Computed values

Within AM05, a neutral selenium-site vacancy (4-fold site) in CsGaSe2 (C2) (32-atom host supercell) is found to have a theoretical widest band gap in the vicinity of the Fermi level of 1.977 eV and a theoretical energy separation between the highest filled and lowest empty states of 1.977 eV.
Within BLYP, HfS4Ti (P21) (remark: doubtful: it includes the strain energy of another functional's geometry) is found to have a formation energy per atom of -1.4 eV atom⁻¹.
Within LDA, AlCeNiSi3 (Cmcm) (remark: doubtful: it includes the strain energy of another functional's geometry) is found to have an energy relative to the composition-weighted average of CeNiAl4 and CeNiSi4 in their Cmcm forms of -22.17 meV atom⁻¹.
A substitutional tellurium impurity at the selenium site in S3SeSnTi (Imm2) (substituted fraction x = 1/6) was studied in r2SCAN+SOC, where its near-Fermi-level density of states (DOS, window half-width ≈ 0.4 eV) equals 0.159 states/eV per atom.
Within r2SCAN+SOC, a neutral aluminum-site vacancy (site 1 of 3) in Al4Ba2GeSi3 (P-4m2) (vs. pure elements, 30 atoms/cell) (remark: doubtful: it includes the strain energy of another functional's geometry) is found to have a formation enthalpy of -0.3 eV.
Within HSE12, Be2ZnSe3 (Cc) is found to have a theoretical widest band gap in the vicinity of the Fermi level of 3.841 eV and a theoretical energy separation between the highest filled and lowest empty states of 3.841 eV.
Within BEEF-vdW, Cr3W (Fm-3m) (remark: doubtful) is found to have a near-Fermi-level density of states (DOS, window half-width ≈ 0.4 eV) of 0.813 states/eV per atom.
A substitutional scandium impurity at the niobium site in Au2Nb (P6/mmm) (substituted fraction x = 1/9) was studied in OFR2 (remark: doubtful: it includes the strain energy of another functional's geometry), where its energy of substitution equals -1.7 eV.
Within AM05, Nb2O2S6TiV (C2/m) (remark: doubtful: it includes the strain energy of another functional's geometry) is found to have a formation energy per atom of -1.3 eV atom⁻¹.
Within r2SCAN, YPt2Cu (I4/mmm) is found to have a lattice constant a of 4.136 Å, a unit-cell edge length c of 7.918 Å, a volumetric mass density of 13.31 g/cm^3, a ⟨dNN⟩ of 2.863 Å and a shortest interatomic distance of 2.863 Å.
A (001)-oriented slab of HfO4V (approximately 10 Å in thickness, {110}-oriented in the parent tetragonal frame, selenium in place of the outermost oxygen) was studied in mBEEF (remark: doubtful), where its workfunction equals 6.4 eV.
Within PBEsol, a substitutional titanium impurity at the hafnium site (site 1 of 2) in hafnium indium carbide (Hf2InC) (R3m) (substituted fraction x = 1/14) is found to have an energy of substitution of 0.1 eV.
A sheet of HfVS2Se2 (Cm) (2 layers) was studied in HSEsol, where its near-Fermi-level density of states (DOS, window half-width ≈ 0.2 eV) equals 0.143 states/eV per atom, its electron spin polarization in an energy window around EF equals 41.97 % and its largest on-site spin moment equals 1.437 μ_B.
Within HISS, the Si3Yb5(10-11) surface (P63/mcm) (11.9 Å thick film) is found to have a near-Fermi-level density of states (DOS, window half-width ≈ 0.2 eV) of 0.377 states/eV per atom.
A neutral palladium-site vacancy (site 3 of 7) in BiCuPd14 (Amm2) (32-atom host supercell) was studied in optB86b-vdW, where its near-Fermi-level density of states (DOS, window half-width ≈ 0.4 eV) equals 1.336 states/eV per atom.
Within RS-DDH, a substitutional nickel impurity at the silver site in chalcopyrite silver aluminum sulfide (substituted fraction x = 1/8) is found to have a theoretical widest band gap in the vicinity of the Fermi level of 2.804 eV, a theoretical energy separation between the highest filled and lowest empty states of 2.804 eV, a M_tot per cell of 1 μ_B and a largest on-site spin moment of 0.931 μ_B. In experiments on undoped AgAlS2 (I-42d), the band gap is 3.13 eV (single crystal, room-temperature gap).